First-principles data

zinc-blende ZnSe, (110) facet, 17.9 Å film by rev-vdW-DF2 -> E_vac − E_VBM 5.79 eV [observed: ionisation energy 6.82 eV ((110) face, photothreshold)]
ordered Sn0.5Ge0.5 (space group R-3m), (11-20) facet, 4.4 Å film, hydrogen-capped by PBE -> E_vac − E_VBM 4.98 eV
InN, (110) film, about 11 Å thick, with Ga for the outermost In by PBE0@PBE -> E_vac − E_VBM 6.60 eV
α-GeSe (space group Pnma), sheet, 4 layers by HSE06@PBE -> E_vac − E_VBM 4.91 eV [observed: GeSe (orthorhombic layered, Pnma): ionisation energy 5.48 eV (XPS)]